| compound | space group | system | functional | remark | highest zone-center phonon frequency [cm-1] | experimental value |
|---|---|---|---|---|---|---|
| ZrAl3-type InPd3 | - | -1% [001] uniaxial strain | PET-OMat-S (machine-learned potential) | without LO-TO splitting | 194 | - |
| lutetium sesquisulfide | Pnma | with the lattice vectors of Sb2S3 | PET-OMat-S+D3(BJ) (machine-learned potential) | without LO-TO splitting | 303 | Lu2S3 (R-3c): highest zone-centre phonon 312 cm⁻¹ (doped, highest Raman peak) |
| AgPt3Ca2 | R-3m | - | PET-OMAD-S (machine-learned potential) | without LO-TO splitting | 241 | - |
| AlIn4Sb5 | I-4m2 | - | PBEsol | without LO-TO splitting | 300 | - |
| YCsS2 | R-3m | - | PBEsol | without LO-TO splitting | 268 | - |
| AlAgSiTe4 | I-4 | - | r2SCAN | without LO-TO splitting | 357 | - |
| Zn3CaBa2O3S3 | R3 | - | PBEsol | without LO-TO splitting | 533 | - |
| ZnHgSe2 | P3m1 | - | PET-OMAD-S (machine-learned potential) | without LO-TO splitting | 220 | - |
| Mg4SnS4Te | R3m | on the lattice of Cd4SnS4Te | r2SCAN | without LO-TO splitting | 323 | - |
| Au2V | I4/mmm | - | PBEsol | not the ground state; without LO-TO splitting | 201 | - |
| vanadium(II) selenide | P63/mmc | -2.4% (0001) biaxial strain | r2SCAN | not the ground state; without LO-TO splitting | 253 | - |
| NiCrBaAs2 | I-4m2 | pressure: 4 GPa | r2SCAN | doubtful; without LO-TO splitting | 304 | - |
| Al2Zn2Sr | P4/mmm | - | HSE06 | without LO-TO splitting | 273 | - |
| NbHf3C4 | P4/mmm | - | PET-MAD-S 1.6 (machine-learned potential) | without LO-TO splitting | 636 | - |
| Al4GaInPd4 | C2/m | -1% [001] uniaxial strain | PBEsol | without LO-TO splitting | 335 | - |
| In4Se5S | Pm | with the lattice vectors of Sc4Se5S | HSE06 | without LO-TO splitting | 315 | - |
| V3Ta2 | Fmmm | pressure: 12 GPa | r2SCAN | without LO-TO splitting | 277 | - |
| Al2GaN3 | I-4m2 | +0.8% [100] uniaxial strain | PBEsol | without LO-TO splitting | 759 | - |
| IrLaCa | I4mm | - | MACE-MPA-0 (machine-learned potential) | without LO-TO splitting | 193 | - |
| Be2Cd4STe5 | P3m1 | - | PET-OMAD-S (machine-learned potential) | without LO-TO splitting | 509 | - |
| Ga2TiMg | P4/mmm | - | PET-MAD-S 1.6 (machine-learned potential) | without LO-TO splitting | 309 | - |
| RbCsTe2 | Pmc21 | +1% (001) biaxial strain | HSE06 | without LO-TO splitting | 177 | - |
| CdMgSe2 | P4/mmm | - | PBEsol | without LO-TO splitting | 183 | - |
| ZnAgAl2 | P4/mmm | - | PET-OMat-S (machine-learned potential) | without LO-TO splitting | 218 | - |